Simulation summary

crystal; space group; case; functional; remark; theoretical smallest direct gap [eV]; experimental value
zinc blende aluminum arsenide; -; -; HSE06@PBE; -; 2.795; smallest direct gap = 3.0 eV (300 K)
ilmenite-type LiNbO3; R-3; -; DFT-r2SCAN; -; 4.431; LiNbO3 (R3c): smallest direct gap = 4.3 eV (single crystal, 298 K, direct transition)
GaAl2N3; P3m1; (0001)-plane biaxial strain: +3%; PBE0@PBE; -; 4.396; GaAl2N3 (alloy, P63mc): band gap = 4.87 eV (film, optical transmittance and reflectance)
Pb3Sn2S2Se3; R3m; (001)-plane biaxial strain: +1.5%; PBE0; doubtful: the step to a band edge, which was taken from another method's bands, may not hold here; 0.883; -